Ce2IrIn8 (P4/mmm): theory against experiment

Bulk modulus. Calculations give 68.7 GPa with r²SCAN and 64 GPa with PBE. Experiment gives 69.4 GPa (tetragonal Ho2CoGa8 type, powder, 295 K, high-pressure x-ray diffraction).

Volume. Calculations give 24.88 Å³/atom with PBE and 24.53 Å³/atom with r²SCAN. Experiment gives 24.19 Å³/atom (298 K, diffraction).

Band gap. Calculations give 0.00 eV with PBE and 0.00 eV with r²SCAN. Measurements give 0 eV (a metal, no gap).